DFT results

Co4 Nb3 Ru5 in Pmmm
functional: optB86b-vdW
ΔH_f: -0.13 eV per atom

S3 Se5 Ta1 W3 in P3m1
functional: GFN1-xTB (tight binding)
mean density of states in a window of roughly ±0.4 eV centred on E_F: 0.337 states/eV per atom

Sn1 U1 in I4₁/amd
functional: r2SCAN
remark: doubtful: the cell isn't fully relaxed
ΔH_f: -0.18 eV per atom

C₃₀H₂₀ in P-1, at 1 GPa
functional: rVV10
calculated VBM–CBM gap: 1.38 eV

Ni2 Si2 Ti1 W1 in P2₁/m, at 5 GPa
functional: r2SCAN
cell parameter a: 6.041 Å
b-axis length: 3.597 Å
lattice parameter c: 6.882 Å
crystal density: 9.003 g/cm³
average nearest-neighbor distance: 2.351 Å
minimum first-shell distance around W: 2.543 Å

Ir1 Pt5 in C2/m, at 16 GPa
functional: r2SCAN+rVV10
calculated VBM–CBM gap: 0.00 eV

Cu2 Mo2 Nb3 in R3m
functional: mBEEF
remark: doubtful: it includes the strain energy of another functional's geometry
ΔH_f: 0.33 eV per atom

Co1 Ge1 Sr2 in R3m, +1% uniaxial strain parallel to [0001]
functional: r2SCAN
atomic volume: 31.1 Å³ per atom

InAl5P3Sb3 in P3m1, +0.8% biaxial strain in the (0001) plane
functional: r2SCAN
atomic volume: 25.9 Å³ per atom

In3 Li1 P2 Te2 in P-4m2
functional: SevenNet-l3i5 (machine-learned potential)
ΔH_f: -0.44 eV per atom

Ga4Se3S in Cm
functional: SCAN
calculated VBM–CBM gap: 1.51 eV

Ba1 O8 Sr1 Zr3 in Cm
functional: HSE06
average distance from the Ba site to its 3 nearest neighbors: 2.557 Å

C10H20MgO12 in P-1, at 1.5 GPa
functional: r2SCAN
calculated VBM–CBM gap: 3.36 eV

8H-SiC, ε_biax = -2.4% in the (11-20) plane
functional: r2SCAN
atomic volume: 9.9 Å³ per atom
lab value: unstrained SiC (8-layer polytype, P63mc): volume 10.34 Å³/atom (diffraction)

ordered Sn₀.₂Ge₀.₄Si₀.₄ in Imm2, +3% uniaxial strain parallel to [100]
functional: r2SCAN
mean density of states in a window of roughly ±0.2 eV centred on E_F: 0.022 states/eV per atom
strain energy: 8.051 meV/atom
uniaxial stress σ (positive in tension): 3.541 GPa

zinc-blende MnTe
functional: PBEsol
remark: not the ground state
mean density of states in a window of roughly ±0.2 eV centred on E_F: 0.616 states/eV per atom
Fermi velocity averaged over the Fermi surface: 2.131 10⁵ m/s
electron spin polarization in an energy window around E_F: -55.92 %
arithmetic mean of the Voigt and Reuss shear moduli: 10.13 GPa
Young's modulus (Voigt–Reuss–Hill average): 27.52 GPa
single-crystal elastic constant C11: 40.93 GPa
lab value: MnTe (F-43m): Young's modulus 34 GPa (film, nanoindentation on the), C11 50 GPa (film, Brillouin light scattering)

Cu2 O2 Sr1 in I4₁/amd, ε_biax = +1.5% in the (100) plane
functional: PBEsol
remark: doubtful
avg. in-plane stress (+ = tension): 2.580 GPa

Br5 Ir1 Rb2 in P4/mmm
functional: PBEsol
calculated VBM–CBM gap: 0.00 eV

PbGe3C2 in P3m1, -1.5% biaxial strain in the (11-20) plane
functional: MS0
calculated VBM–CBM gap: 0.00 eV

Cu2CdSiS2Se2 in C2
functional: r2SCAN
ΔH_f: -0.56 eV per atom

A15 Ti3Ir in Pm-3n
functional: r2SCAN+D3(BJ)-ATM
mean density of states in a window of roughly ±0.2 eV centred on E_F: 1.238 states/eV per atom

Au1 Cu2 Pd6 Sn3 in Pmmm, ε_biax = -0.75% in the (010) plane
functional: r2SCAN
atomic volume: 15.8 Å³ per atom

RuPtNi2Ge2 in P4mm
functional: SevenNet-0 (machine-learned potential)
ΔH_f: -0.32 eV per atom

Cs4 K1 P2 Rb1 in P-62m
functional: HSE06
atomic volume: 43.3 Å³ per atom